LiAgC2 in P-6m2, +3% biaxial strain in the (0001) plane, other dimensions held
functional: HSE06
electron effective mass: 0.37 m₀

Pb4SrTe5 in R-3m
functional: PBEsol
electron effective mass: 0.16 m₀

Ca2AgCuS2F2 in P-4m2, on the lattice of Sr2AgCuS2F2
functional: PBEsol
electron effective mass: 0.28 m₀

LuInSe2 in R3m
functional: r2SCAN
electron effective mass: 0.41 m₀

PbSiTeO6 in P-6c2
functional: mBEEF
electron effective mass: 0.47 m₀

Cd3SbCl3 in Pm
functional: r²SCAN+D4
electron effective mass: 0.23 m₀

YNaSn2S4 in P2/m
functional: r2SCAN
remark: doubtful
electron effective mass: 0.39 m₀

K3WO4F in P-43m
functional: optB88-vdW
electron effective mass: 0.63 m₀

Cs2MoF5 in P4/mmm
functional: r2SCAN
electron effective mass: 0.83 m₀

Sr2AlNbO6 in Fm-3m, +2.25% biaxial strain in the (111) plane
functional: r²SCAN+rVV10
remark: doubtful: the result may have an error that comes from the set-up or the analysis
electron effective mass: 0.96 m₀

Na2ZnSiSe4 in I-4, at 2 GPa
functional: TASK
electron effective mass: 1.18 m₀

R-Nb2O5 in C2/m
functional: HSE06+D3(BJ)
electron effective mass: 0.62 m₀
measured: Nb2O5 (phase not stated): electron mass 3 m_e (density-of-states)

Cu2ZnZrSSe3 in P1
functional: mBJ
electron effective mass: 0.71 m₀

BaCa3Zn2N2As2 in Pm
functional: GLLB-SC
electron effective mass: 0.97 m₀

α-Ga2O3, -2.4% biaxial strain in the (10-10) plane
functional: r2SCAN
electron effective mass: 0.26 m₀
measured: Ga2O3 (alpha (corundum, rhombohedral), R-3c): electron mass 0.316 m_e (film, along c, infrared ellipsometry)

MgLa2SiO6 in R-3, -3.6% biaxial strain in the (0001) plane, other dimensions held
functional: r2SCAN
electron effective mass: 0.56 m₀